Calculated properties

Within r²SCAN, HfGa8In2EuF36 (space group C2, no. 5) is found to have a modulus of rigidity (G) of 29 GPa and an elastic modulus (E) of 64 GPa.
Ni7Sc3B2 (space group Cmmm, no. 65) was studied in r²SCAN, where its modulus of rigidity (G) equals 63 GPa and its elastic modulus (E) equals 168 GPa.
Within r²SCAN, Pd5Ni3Tc6 (space group P-6, no. 174) is found to have a modulus of rigidity (G) of 105 GPa and an elastic modulus (E) of 275 GPa.
Within r²SCAN, Cu2NiHf (space group Pmmn, no. 59) is found to have a modulus of rigidity (G) of 51 GPa and an elastic modulus (E) of 140 GPa.
Within r2SCAN+rVV10, Y2O2Te (space group I4/mmm, no. 139) is found to have a modulus of rigidity (G) of 45 GPa and an elastic modulus (E) of 116 GPa.
Within r2SCAN+rVV10, HgTe4 (space group P3121, no. 152) is found to have a modulus of rigidity (G) of 16 GPa and an elastic modulus (E) of 38 GPa.
Co2UB2 (space group I4/mmm, no. 139) was studied in r²SCAN, where its modulus of rigidity (G) equals 123 GPa and its elastic modulus (E) equals 289 GPa.
Within r2SCAN+rVV10, ZrInCuSe2S (space group Cmcm, no. 63) is found to have a modulus of rigidity (G) of 32 GPa and an elastic modulus (E) of 77 GPa.
InAs (space group P42/mnm, no. 136) was studied in r²SCAN, where its modulus of rigidity (G) equals 14 GPa and its elastic modulus (E) equals 39 GPa. Experimentally, InAs (F-43m) has a shear modulus of 29.5 GPa (isotropic average of measured elastic constants) and a Young's modulus of 76 GPa (polycrystal).
Within r2SCAN+U, Mo3O8 (space group P21/m, no. 11) is found to have a modulus of rigidity (G) of 46 GPa and an elastic modulus (E) of 120 GPa.
Within r²SCAN, Ti4Cr2In2N5 (space group P-3m1, no. 164) is found to have a modulus of rigidity (G) of 101 GPa and an elastic modulus (E) of 249 GPa.
Within r²SCAN, ScTlTeO6 (space group P321, no. 150) is found to have a modulus of rigidity (G) of 54 GPa and an elastic modulus (E) of 145 GPa.
V8TaSn2GdO28 (space group P21/c, no. 14) was studied in r²SCAN, where its modulus of rigidity (G) equals 28 GPa and its elastic modulus (E) equals 67 GPa.
Within r²SCAN, Zr3ScN (space group Pm-3m, no. 221) is found to have a modulus of rigidity (G) of 64 GPa and an elastic modulus (E) of 164 GPa.
Within r2SCAN+rVV10, TiN4O12 (space group P21/c, no. 14) is found to have a modulus of rigidity (G) of 7 GPa and an elastic modulus (E) of 19 GPa.
Zr3C2As2 (space group R-3m) was studied in r²SCAN, where its modulus of rigidity (G) equals 112 GPa and its elastic modulus (E) equals 273 GPa.
CoFe4Sb4 (space group I4/m, no. 87) was studied in r²SCAN, where its modulus of rigidity (G) equals 13 GPa and its elastic modulus (E) equals 37 GPa.
RbLiScHfO3N (space group Pmma) was studied in r2SCAN+rVV10, where its modulus of rigidity (G) equals 70 GPa and its elastic modulus (E) equals 174 GPa.
Within r2SCAN+D4, NbTe2 (space group R3m, no. 160) is found to have a modulus of rigidity (G) of 21 GPa and an elastic modulus (E) of 50 GPa.
Within r²SCAN, KTlYInSe4 (space group P2/m) is found to have a modulus of rigidity (G) of 22 GPa and an elastic modulus (E) of 57 GPa.
Within r²SCAN, Bi4TiS8 (space group F-43m) is found to have a modulus of rigidity (G) of 10 GPa and an elastic modulus (E) of 28 GPa.
Within GGA-PBEsol, ordered Hf0.5Ti0.5Fe (space group P4/mmm, no. 123) is found to have a modulus of rigidity (G) of 94 GPa and an elastic modulus (E) of 243 GPa.
Within r²SCAN, NiCo9Fe5Si5 (space group P21, no. 4) is found to have a modulus of rigidity (G) of 109 GPa and an elastic modulus (E) of 280 GPa.
InPt2Hf2 (space group P42/mnm, no. 136) was studied in r²SCAN, where its modulus of rigidity (G) equals 60 GPa and its elastic modulus (E) equals 161 GPa.